formula; space group; system; theory; result; measured
NaAg2SbCl6; R-3; temperature: 300; PET-OMAD, anharmonic (SCPH) (on a structure that the potential relaxed and DFT didn't); "lowest static frequency in the superlattice at 300 K by SCPH in a learned potential 5 cm⁻¹; static frequency of the softest mode that doubles the cell at 300 K by SCPH in a learned potential 5 cm⁻¹; anharmonicity σ at 300 K by SCPH in a learned potential 0.50; vibrational free energy at 300 K by SCPH in a learned potential -60.0 meV per atom"; -
K2S2O5; P21/m; -; HSE; calculated band gap 4.78 eV; -
LiP3S2; P-3m1; -; r²SCAN; volume 15.6 Å³ per atom; -
TaO(PO4); P-4m2; -; r²SCAN; volume 11.7 Å³ per atom; TaO(PO4) (P21/c): volume 14.08 Å³/atom (diffraction)
Tl2AgCuS2; P21/m; -; r²SCAN; energy of formation -0.27 eV per atom; -
CaMgCd; Imma; -; r²SCAN; energy of formation -0.27 eV per atom; -
ZrSb; P2_13; -; r2SCAN, from the Fermi surface; mean plasma frequency 3.82 eV; -
CsRh2As2; I4/mmm; -; r2SCAN+rVV10; energy of formation -0.72 eV per atom; -